Computed values

Compound	Symmetry	System	experiment	Functional	Calculated smallest direct gap [eV]
orthorhombic Cd2ZnSeTe2	Imm2	-	-	LDA	0.537
InGa2P3	P3m1	-	-	PBE	0.780
CaBe2As2	P-3m1	-	-	GLLB-SC	2.379
ZrTiO4	Cmmm	+1% biaxial strain in the (001) plane	unstrained ZrTiO4 (alloy, Pbcn): band gap = 3.65 eV (diffuse reflectance at room temperature)	GW (G0W0 from PBEsol)	3.681